Simulation summary

When CaCu4In2Sn (R-3m) is calculated with HSE, the volume is 19.9 Å³/atom.

When orthorhombic SnBr2 (Pnma, orthorhombic) (uniaxial ε_[001] = +3%, ε⊥ = 0) is calculated with rev-vdW-DF2, the calculated smallest direct gap is 2.402 eV. As measured, unstrained SnBr2 (Pnma) has a band gap of 3.4 eV (powder, 300 K, diffuse reflectance).